Simulation summary

formula & symmetry & case & observed & theory & remark & result \\
\hline
AlInCu2O4 (010) surface & No. 12 & 7.7-Å-thick slab & - & DFT-HSE06 & - & ionization potential 5.41 eV \\
Si5C3Ge2 & No. 119 & substitutional indium impurity at the silicon site (In_{Si}) (site 3 of 3), doped with 10% indium & - & DFT-r2SCAN & - & density of states N(E) averaged over approximately EF ± 0.4 eV 0.131 states/eV per atom \\
β-InSe & No. 194 & sheet, layer number N = 1 & - & MACE-MPA-0+D3(BJ) (machine-learned potential) & - & E_f -0.44 eV per atom \\
Cr2MnO4 & No. 109 & neutral chromium vacancy defect (v_{Cr}), 28-atom host supercell & undoped Cr2MnO4 (Fd-3m): band gap = 2.5 eV (single crystal, 10 K, optical conductivity onset from reflectivity) & DFT-PBEsol & doubtful: the moment doesn't fit the electron count, so bands are partly filled on this k-mesh & theoretical widest DOS gap near the Fermi level EF 0.751 eV; theoretical electronic gap between occupied and empty levels 0.000 eV \\
SnGe & Pmna & (100) surface, 4.3 Å film, hydrogen-capped & - & DFT-r2SCAN & - & ionization potential 5.06 eV \\
VCu3Se3S & No. 160 & - & - & PET-OMat-S (machine-learned potential) & - & isotropic aggregate VS 2.081 km/s; ΘD (elastic) 247.4 K \\
Si3GeSn2 & No. 44 & - & - & MACE-MPA-0 (machine-learned potential) & without LO-TO splitting & highest phonon wavenumber at q = 0 (without LO–TO splitting) 363 1/cm \\
antifluorite K2S (111) surface & - & 8.3-Å-thick slab & - & HSE06@PBE & - & theoretical minimum direct band gap 3.146 eV \\
ZrHfO4 (001) surface & No. 14 & 10.7-Å-thick slab & - & DFT-PBE & - & ionization potential 6.54 eV \\
Al2TeSe & - & substitutional arsenic impurity at the tellurium site (As_{Te}) in a sheet, 1 in every 9 substituted & - & DFT-PBE & doubtful & CBM depth below vacuum 4.97 eV \\
Mo2WSi6 (001) surface & No. 21 & 19.7-Å-thick slab & - & PW91 & doubtful: it includes the strain energy of another functional's geometry & surface energy σ 1.89 J m⁻² \\
Pd2GeSi (100) surface & No. 31 & 7.0-Å-thick slab & - & DFT-r2SCAN & - & E_vac − EF 4.59 eV \\
Al5InWO12 & P1 & - & - & DFT-PBEsol & doubtful & hole conductivity effective mass (directional harmonic mean) 3.144 m₀ \\
AuCu3-type YSn3 & Pm-3m & - & - & PW91 & - & Fermi-surface average of vF 7.253 10⁵ m/s \\
PtPd2Cs2S4 & No. 69 & - & - & DFT-PBEsol & - & average volume per atom 26.1 Å³/atom \\
Sn2Zn2Ni3 & No. 12 & - & - & DFT (LDA) & - & average volume per atom 15.3 Å³/atom \\